Task: estimate the DFT-LDA result for LiBiZr2O6 (No. 25).
Answer: calculated smallest direct gap 2.403 eV

Task: estimate the DFT (PBE) result for HfSnO4 (No. 13) (-3.6% biaxial strain in (010), no Poisson relaxation).
Answer: calculated smallest direct gap 3.819 eV

Q: What does GLLB-SC give for BaHfO2F2 (No. 160) (pressure: 4.5 GPa)?
A: The calculated smallest direct gap is 7.754 eV.

Task: estimate the DFT (PBE) result for In4GaAl2P7 (No. 160) (uniaxial strain ∥ [0001]: -3%, transverse dimensions constant).
Answer: calculated smallest direct gap 1.011 eV

Task: estimate the PBE0@PBE result for LaAs3O9 (No. 20) (lattice fixed to that of LaP3O9).
Answer: calculated smallest direct gap 5.847 eV

Task: estimate the DFT-LDA result for WMoO6 (I4/mmm).
Answer: calculated smallest direct gap 0.182 eV

In experiments on ZnTa2O6 (Pbcn) at ambient pressure, the band gap is 4.36 eV.
Q: What does PBE0@PBE give for ZnTa2O6 (No. 12) (pressure: 10 GPa)?
A: The calculated smallest direct gap is 6.480 eV.

Q: What does HSEsol give for Mg2GeSiO6 (No. 9) (sheared by +3% between the [100] and [010] axes)?
A: The calculated smallest direct gap is 5.517 eV.

Task: estimate the HSEsol result for ScAl3C3 (No. 194).
Answer: calculated smallest direct gap 2.265 eV

Q: What does PBE+D3 give for a 2D slab of Ge2CO2 (in-plane εxx = εyy = +1.5%)?
A: The calculated smallest direct gap is 1.595 eV.

Task: estimate the GLLB-SC result for WTeMo2O12 (No. 8).
Answer: calculated smallest direct gap 2.223 eV

Q: What does DFT (r2SCAN) give for Ge8Se3Te5 (No. 8)?
A: The calculated smallest direct gap is 0.548 eV.

When Cd0.25Zn0.75S (alloy, P63mc) is measured, the band gap is 3.2 eV (film, optical absorption).
Task: estimate the DFT (PBE) result for CdZn3S4 (P3m1) (+2.4% uniaxial strain along [1-100], other dimensions held).
Answer: calculated smallest direct gap 1.572 eV

Task: estimate the HSE06@PBE result for Li2TaNbO6 (No. 38) (biaxially strained by +0.75% in the (100) plane).
Answer: calculated smallest direct gap 5.481 eV

Q: What does DFT (PBE) give for AlInGa2O6 (No. 164)?
A: The calculated smallest direct gap is 2.015 eV.

Q: What does DFT (PBEsol) give for a 2D slab of BiSbSTe2?
A: The calculated smallest direct gap is 1.218 eV.

Task: estimate the GFN1-xTB (tight binding) result for GeSi5C6 (P3m1) (-4.5% biaxial strain in the (0001) plane).
Answer: calculated smallest direct gap 2.894 eV

Task: estimate the DFT (r2SCAN) result for Al3PAs2 (No. 156).
Answer: calculated smallest direct gap 2.751 eV

Task: estimate the vdW-DF-cx result for ZnSiN2 (No. 156).
Answer: calculated smallest direct gap 0.736 eV

Task: estimate the DFT (PBE) result for Sc3GaN4 (P-6m2).
Answer: calculated smallest direct gap 1.257 eV

Task: estimate the DFT (PBEsol) result for GaAl6Sb7 (No. 119) (biaxially strained by +0.5% in the (001) plane).
Answer: calculated smallest direct gap 0.837 eV

Task: estimate the HSEsol result for a 2D slab of GeBi2Te4.
Answer: calculated smallest direct gap 1.547 eV

Q: What does hybrid DFT (HSE06) give for NaCuSe (No. 129) (+1% [110] uniaxial strain)?
A: The calculated smallest direct gap is 1.252 eV.

Task: estimate the HSE06@PBE result for YAl5N6 (P3m1) (+1.5% biaxial strain in the (11-20) plane).
Answer: calculated smallest direct gap 3.920 eV